| compound | symmetry | theory | remark | magnetic moment [μB/atom] | measured |
|---|---|---|---|---|---|
| Cr2CdS4 thiospinel | - | PBE+D3 | D3 may have made this false | 0.86 | saturation moment per atom = 0.86 μB (spinel) |
| FeK2Ge3Se8 | #4 | LAK | - | 0.00 | - |
| MnBr2 | #164 | DFT-r2SCAN | in its own antiferromagnetic order | 0.00 | - |
| tetragonal KO2 | - | revTPSS | in its own antiferromagnetic order | 0.00 | - |
| FeLa4Sb2S10 | #57 | HSEsol | in its own antiferromagnetic order | 0.00 | - |
| schafarzikite (FeSb2O4) | - | PBE0 | in its own antiferromagnetic order | 0.00 | - |
| L10 PtFe | - | rVV10 | - | 1.62 | net moment = 1.7 μB/atom |
| perovskite MnGdO3 | - | revPBE+D3 | - | 0.60 | - |
| filled skutterudite Fe4PrP12 | - | vdW-DF3-opt2 | 4f moments left out | 0.00 | - |
| C14 Laves phase Cr2Ti | - | OFR2 | - | 0.00 | - |
| Heusler-type Mn3Si | - | optB86b-vdW | in its own antiferromagnetic order | 0.00 | - |
| MnSiO3 clinopyroxene | - | vdW-DF2 | in its own antiferromagnetic order | 0.00 | - |
| tetragonal FeTe | P4/nmm | revPBE | in its own antiferromagnetic order | 0.00 | - |
| Ni12Yb2P7 | #174 | BLYP | - | 0.00 | - |
| CoF2 | #136 | r2SCAN+rVV10 | in its own antiferromagnetic order | 0.00 | - |
| D022 Al3V | - | SCAN | in its own antiferromagnetic order | 0.00 | - |
| UB4 | #127 | DFT-PBE | - | 0.00 | - |
| SmRh2 | Fd-3m | BLYP | 4f moments left out | 0.00 | saturation moment per atom = 0.177 μB (cubic Laves) |
| paramelaconite (Cu4O3) | - | SCAN | in its own antiferromagnetic order | 0.00 | - |
| Nb3Br8 | #166 | r2SCANh | in its own antiferromagnetic order | 0.00 | - |
| Ni3Si | #221 | optB88-vdW | - | 0.00 | - |
| GdFeO3 | Pnma | r2SCAN+D3 | in its own antiferromagnetic order | 0.00 | saturation moment per atom = 0.0098 μB (orthoferrite, in a saturating field, weak ferromagnetic moment of canted antiferromagnet) |
| shandite Sn2Co3S2 | - | LAK | - | 0.58 | saturation moment per atom = 0.1412 μB (single crystal, 50 K, saturation magnetisation from M-H loop) |
| A15 IrNb3 | - | LAK | - | 0.00 | - |
| NbFeSb | F-43m | vdW-DF-cx | - | 0.00 | - |
| spinel CdFe2O4 | Fd-3m | vdW-DF3-opt2 | in its own antiferromagnetic order | 0.00 | - |
| hexagonal VB2 | - | DFT-PBEsol | - | 0.00 | - |
| fluorite EuF2 | - | rVV10 | - | 2.32 | - |
| Eu2ZnGe2OS6 | P-421m | r2SCANh | - | 1.17 | - |
| Ni3TeO6 | R3 | DFT-PBE | - | 0.20 | - |
| LiCuVO4 | Imma | HSE06+D3 | in its own antiferromagnetic order | 0.00 | saturation moment per atom = 0.1643 μB (single crystal, in a saturating field, along c, 1.3 K, pulsed-field magnetisation) |
| Co2Al5 | P63/mmc | HSE06+D3 | - | 0.00 | - |